First-principles data

At the HSE06 level, the strontium tin oxide Sr3SnO4 (Amm2) shows a mean atomic volume of 17 Å3/atom.
At the WC level, the tantalum titanium carbide TaTiC2 (P-6m2) shows a mean atomic volume of 11 Å3/atom.
According to AM05, the potassium lithium bismuth oxide KLi6BiO6 (R-3m) has a mean atomic volume of 11 Å3/atom. As measured, it has a volume of 10.65 Å³/atom (293 K, diffraction).
At the PBEsol level, Zn2SnTe2Se2 (P2) shows a mean atomic volume of 28 Å3/atom.
At the OFR2 level, Sr2Au intermetallic (Pnnm) (+2.4% (010) biaxial strain) shows a mean atomic volume of 41 Å3/atom.
According to HSE06, Y6C3Se2S (C2/m) (at p = 4.5 GPa) has a mean atomic volume of 19 Å3/atom.
At the PBEsol level, MgNbZnNi intermetallic (F-43m) shows a mean atomic volume of 15 Å3/atom.
At the OFR2 level, AuIn2 intermetallic (Fm-3m) shows a mean atomic volume of 23 Å3/atom. When it is measured, the volume is 22.91 Å³/atom (diffraction).
At the r2SCAN level, GeCu2O4 (C2/c) shows a mean atomic volume of 11 Å3/atom.
According to HISS, WC-type ZrS (-1% (10-10) biaxial strain) has a mean atomic volume of 17 Å3/atom. In experiments on unstrained ZrS (P4/nmm), the volume is 19.88 Å³/atom (diffraction).
At the BEEF-vdW level, FeGa3 (P42/mnm) shows a mean atomic volume of 16 Å3/atom. In the lab, it shows a volume of 16.12 Å³/atom (diffraction).
At the r2SCAN level, Cd5SSe3Te (R3m) shows a mean atomic volume of 29 Å3/atom.